Computed values

half-Heusler SnNiZr
functional: vdW-DF3-opt2
elastic tensor component C33: 246 GPa
elastic tensor component C44: 68.4 GPa
elastic tensor component C66: 68.4 GPa

ZnBi₂B₂O₇ in Pba2
functional: BEEF-vdW
elastic tensor component C33: 159 GPa
elastic tensor component C44: 50.8 GPa
elastic tensor component C66: 44.7 GPa

scheelite LuLiF₄
functional: BEEF-vdW
elastic tensor component C33: 146 GPa
elastic tensor component C44: 37.6 GPa
elastic tensor component C66: 27.2 GPa

lead hafnium oxide (PbHfO₃) in Pbam
functional: RPBE
elastic tensor component C33: 214 GPa
elastic tensor component C44: 68.0 GPa
elastic tensor component C66: 67.2 GPa

NH4Cl in P-43m
functional: DFT (PBE)
elastic tensor component C33: 42.8 GPa
elastic tensor component C44: 9.2 GPa
elastic tensor component C66: 9.2 GPa

chalcopyrite CuGaSe2 in I-42d
functional: DFT (PBE)
elastic tensor component C33: 84.1 GPa
elastic tensor component C44: 39.1 GPa
elastic tensor component C66: 39.6 GPa

MAX-phase GaTi₂N
functional: OFR2
elastic tensor component C33: 303 GPa
elastic tensor component C44: 128 GPa
elastic tensor component C66: 120 GPa

CaZn2 in Imma
functional: HSEsol
elastic tensor component C33: 72.9 GPa
elastic tensor component C44: 23.8 GPa
elastic tensor component C66: 19.0 GPa

zinc-blende HgSe in F-43m
functional: HSE06+D3
elastic tensor component C33: 68.1 GPa
elastic tensor component C44: 22.9 GPa
elastic tensor component C66: 22.9 GPa
lab value: C44 = 22.7 GPa (zinc blende, 292 K, ultrasound)

grossular (Al₂Ca₃Si₃O₁₂)
functional: BEEF-vdW
elastic tensor component C33: 287 GPa
elastic tensor component C44: 94.7 GPa
elastic tensor component C66: 94.7 GPa
lab value: C44 = 105 GPa (295 K, Brillouin scattering)

akimotoite (MgSiO₃) in R3̄
functional: optB86b-vdW
elastic tensor component C33: 348 GPa
elastic tensor component C44: 102 GPa
elastic tensor component C66: 144 GPa
lab value: C33 = 382 GPa (ilmenite, single crystal), C44 = 104 GPa (single crystal, Brillouin spectroscopy at room conditions), C66 = 152 GPa (ilmenite, single crystal)

C15 Fe₂Zr in Fd3̄m
functional: optB86b-vdW
elastic tensor component C33: 237 GPa
elastic tensor component C44: 82.8 GPa
elastic tensor component C66: 82.8 GPa

B2 AlCo in Pm3̄m
functional: LAK
elastic tensor component C33: 262 GPa
elastic tensor component C44: 149 GPa
elastic tensor component C66: 149 GPa

chalcopyrite SnZnAs₂ in I4̄2d
functional: HSE06 hybrid DFT
elastic tensor component C33: 94.7 GPa
elastic tensor component C44: 46.4 GPa
elastic tensor component C66: 46.1 GPa

dhcp La in P6₃/mmc
functional: vdW-DF3-opt2
elastic tensor component C33: 59.1 GPa
elastic tensor component C44: 15.7 GPa
elastic tensor component C66: 17.1 GPa

K₂CaC₂O₆ in R3̄m
functional: AM05
elastic tensor component C33: 43.0 GPa
elastic tensor component C44: 12.9 GPa
elastic tensor component C66: 38.3 GPa